DFT results

With DFT-r2SCAN, we obtain for ZrTaC2 (space group R-3m) a bulk elastic modulus of 284 GPa. Calculations on GdAl3C3 (space group P63/mmc) with DFT-r2SCAN yield a net magnetic moment μ of 1.00 μB/atom. Calculations on NiBeB2 (space group Amm2) with DFT-PBE yield a mean atomic volume of 7.8 Å^3/atom. With DFT-r2SCAN, we obtain for BaAg2Ge2 (space group I4/mmm) a bulk elastic modulus of 64 GPa. Calculations on RbKSn2 (space group C2/c) with DFT-r2SCAN yield a net magnetic moment μ of 0.00 μB/atom. With r2SCAN+U, we obtain for Li5Fe2Si2O9 (space group C2/m) a calculated density of 4.05 g/cm³. With DFT-HSE06, we obtain for K2ZnSi (space group Cmcm) a calculated Eg of 0.77 eV. Calculations on RbTaN2 (space group I-42d) with DFT-HSE06 yield a calculated Eg of 3.46 eV. Measurements on RbTaN2 (Pbca) find a band gap of 2.5 eV (powder, diffuse reflectance). Calculations on LaFeNi4 (space group Cmmm) with DFT-r2SCAN yield a net magnetic moment μ of 0.70 μB/atom. Calculations on Cs3P7 (space group R32) with r2SCAN+rVV10 yield a heat of formation of -0.50 eV/atom. Calculations on CsCuF5 (space group C2/m) with DFT-r2SCAN yield a maximum on-site magnetic moment of 0.48 μB, a μ0M of 0.00 T and a lowest energy among non-FM spin configurations, referenced to FM of -6 meV per magnetic atom. With DFT-HSE06, we obtain for PbB6O10 (space group C2/c) a calculated Eg of 4.71 eV. Calculations on PbGeTeO6 (space group P312) with DFT-HSE06 yield a calculated Eg of 3.46 eV. Calculations on BiAuS2 (space group R-3m) with r2SCAN+rVV10 yield a calculated density of 9.12 g/cm³, an E_compound − E_competing phases of 202 meV per atom and an atomisation energy per atom of 3.23 eV/atom. Calculations on Fe7Ge4O16 (space group P2/m) with r2SCAN+U yield a calculated density of 5.32 g/cm³ and an E_compound − E_competing phases of 26 meV per atom. Calculations on ScMn6Ga2Ge4 (space group P6/mmm) with DFT-PBE yield a heat of formation of -0.25 eV/atom. With DFT-r2SCAN, we obtain for CdZn9 (space group P-6m2) a calculated density of 7.70 g/cm³, an E_compound − E_competing phases of 40 meV per atom, an atomisation energy per atom of 1.39 eV/atom and a density of states at the Fermi level of 0.24 per eV per atom. With DFT-r2SCAN, we obtain for PdF2 (space group Pbca) a heat of formation of -1.37 eV/atom. In experiments on PdF2 (P42/mnm), the formation enthalpy is -495 kJ/mol, or -1.71 eV per atom (at 298 K, by solution calorimetry). Calculations on Na3GdO3 (space group Pmmm) with a learned potential, harmonic, on a structure that the potential relaxed and DFT didn't yield a lowest Γ-point optical phonon frequency from a machine-learned potential (negative if imaginary) of 118 cm^-1, a highest zone-centre mode wavenumber from an ML force field neglecting LO/TO splitting of 460 cm^-1, a lowest cell-doubling zone-boundary phonon frequency (MLIP, imaginary modes shown as negative) of 15 cm^-1, an imaginary soft-mode frequency from an ML potential (most negative value, 0 if none) of 0 cm^-1, a highest phonon wavenumber calculated with a machine-learning force field of 556 cm^-1 and a ⟨ωph⟩ (ML potential) of 261 cm^-1. With DFT-HSE06, we obtain for RbLuW2O8 (space group P-3m1) a heat of formation of -2.56 eV/atom. With DFT-r2SCAN, we obtain for Th3Ir2CuGa3 (space group P-62m) a bulk elastic modulus of 127 GPa. With DFT-r2SCAN, we obtain for Cs2TlFeO4 (space group C2221) a maximum on-site magnetic moment of 3.55 μB, a μ0M of 0.00 T and a lowest energy among non-FM spin configurations, referenced to FM of -52 meV per magnetic atom. Calculations on CsHgPO4 (space group C2) with r2SCAN+rVV10 yield a mean atomic volume of 19.1 Å^3/atom. Calculations on Mg5B6O14 (space group C2/c) with PBE0 yield a net magnetic moment μ of 0.00 μB/atom. Calculations on K2Ag2TiS4 (space group P42/mcm) with DFT-r2SCAN yield a calculated Eg of 1.74 eV. Calculations on RbZnSb (space group P63/mmc) with DFT-PBE yield a calculated density of 4.34 g/cm³, an E_compound − E_competing phases of -100 meV per atom and an atomisation energy per atom of 1.92 eV/atom. With r2SCAN+rVV10, we obtain for PdSnS2 (space group C2/c) a calculated Eg of 0.00 eV. Calculations on Rb3PbSb3 (space group Cm) with r2SCAN+rVV10 yield a net magnetic moment μ of 0.00 μB/atom. With r2SCAN+U, we obtain for CsCoCl4 (space group I41/a) a maximum on-site magnetic moment of 2.87 μB, a μ0M of 0.00 T and a lowest energy among non-FM spin configurations, referenced to FM of -3 meV per magnetic atom. With DFT-r2SCAN, we obtain for PaNi2B2 (space group C2/c) a calculated Eg of 0.00 eV. With DFT-HSE06, we obtain for BaZnSn2Se6 (space group P1) a calculated Eg of 2.12 eV. Calculations on NaCr2F6 (space group Pmn21) with DFT-r2SCAN yield a maximum on-site magnetic moment of 2.84 μB, a μ0M of 0.72 T, an absolute spin polarisation at the Fermi level of 100 % and a lowest energy among non-FM spin configurations, referenced to FM of 10 meV per magnetic atom.